We ran DFT-r2SCAN on C15 GdPt2 (remark: doubtful: it includes the strain energy of another functional's geometry) and found that its ΔEf is -1.1 eV per atom. In experiments on GdPt2 (Fd-3m), the formation enthalpy is -299.9 kJ/mol (powder, direct synthesis calorimetry).
When InAlN2 (Cm, No. 8) (uniaxial strain ∥ [010]: -1.5%) is calculated with PET-OMat-S (machine-learned potential), the atomic volume is 13 A^3/atom.
We ran MACE-MPA-0 (machine-learned potential) on CaCdGe (P-62m) and found that its atomic volume is 23 A^3/atom.
We ran DFT-PBEsol on CsLiCu2Cl6 (I-4m2, No. 119) (at 1.5 GPa) and found that its D(E) averaged from about 0.2 eV below to about 0.2 eV above EF is 0.216 states/eV per atom.